DFT results

Compound  Symmetry  Case  Method  Remark  Calculated minimum direct band gap [eV]  observed
cesium hexachlorogermanate  Fm-3m  -  DFT-PBEsol  -  2.177  -
AlLiC  P63/mmc  -  hybrid DFT (HSE06)  -  2.894  -
rock-salt strontia  Fm-3m  -  GW (G₀W₀@PBE)  -  4.969  smallest direct gap 5.79 eV (NaCl structure, 2 K, at X)
TiZrBa2O6  Fm-3m  -  hybrid DFT (HSE06)  -  3.762  -
ordered Sn0.25Si0.75O2  Fmm2  -  DFT-PBE  -  3.339  -
HfZrSr2O6  Pmm2  constrained to the Sr2ZrTiO6 lattice  DFT (LDA)  -  3.871  -
NaMgP  P4/nmm  -  DFT (r2SCAN)  -  2.305  -
ordered Si0.5Ge0.25Sn0.25  P-4m2  +0.75% (001) biaxial strain  hybrid DFT (HSE06)  -  0.753  -
Ga7AlN8  P3m1  -2% biaxial strain in the (0001) plane  HSE06@PBE  -  3.482  -
B20 RuGe  -  +1% (111) biaxial strain  DFT-PBEsol  doubtful: the gap is so narrow that the bands may be crossed or inverted  0.227  unstrained RuGe (B20 cubic, P213): band gap 0.15 eV (ceramic, electrical resistivity)
AsTaO4  Pmn21  -  WC  -  2.209  -
Mo3WS2Se6  P3m1  -  HSEsol  -  1.095  -
CuGaAsCl  I212121  -2.4% biaxial strain in the (100) plane  DFT (r2SCAN)  -  0.753  -
ordered Ga0.75Al0.25N  C2/m  -  WC  -  1.260  Ga0.75Al0.25N (alloy, P63mc): band gap 3.95 eV (film, 106 nm, 300 K, spectroscopic ellipsometry)
ZnLi6O4  P42/nmc  +1% (001) biaxial strain  HSE06@PBE  -  5.207  -
ordered Ga0.2Al0.8As  Cm  -1% uniaxial strain parallel to [001]  mBJ  -  2.509  -
h-BN  P63/mmc  at 4.5 GPa  r2SCAN+rVV10  -  3.770  BN (hexagonal (layered), P63/mmc): smallest direct gap 6.42 eV (film, 300 K, photocurrent excitation spectroscopy)
ordered Zr0.5Ti0.5O2  I-4m2  +1.5% (001) biaxial strain  GW (G₀W₀@PBE)  -  3.929  unstrained Zr0.5Ti0.5O2 (alloy, Pbcn): band gap 3.65 eV (diffuse reflectance at room temperature)
PbSiC2  P3m1  -  GW (G₀W₀@PBE)  -  0.710  -
CdS  P63mc  -  PBE0@PBE  -  2.827  CdS (zincblende, F-43m): band gap 2.4 eV (300 K, direct)
rhombohedral BiAlO3  R3c  -  HSE06@PBE  -  4.003  -
AlGaSc2S6  R3  +2% uniaxial strain parallel to [0001]  GW (G₀W₀@PBE)  -  2.777  -
tetragonal BTO  -  -1% uniaxial strain parallel to [100]  GW (G₀W₀@PBE)  -  3.762  unstrained BaTiO3 (P4mm): smallest direct gap 3.05 eV (298 K, optical absorption)
Sn2ZrHfS8  P3m1  ε_biax = +1.6% in the (0001) plane, all other strains zero  HSE06@PBE  -  2.605  -
Cs2TlBiF6  Fm-3m  -  PBE0  -  4.107  -
MgHg4S5  I-4  -3% uniaxial strain along [110]  hybrid DFT (HSE06)  -  1.089  -
lutetium tantalate  P-4m2  -  DFT (r2SCAN)  -  3.161  -
ordered Sc0.5Ga0.5N  P3m1  constrained to the ScInN2 lattice  GW (G₀W₀@PBE)  -  2.156  -
ordered Hf0.25Zr0.75O2  P-4m2  applied [001]–[110] shear of +2.25%  r2SCAN+rVV10  -  4.692  -
InGaPAs  P3m1  -3% uniaxial strain along [0001]  DFT-PBE  -  0.258  -
LiHP2O6  R32  -  PBE+D3  -  2.872  -
Mg2ClBr3  -  sheet  hybrid DFT (HSE06)  -  5.957  -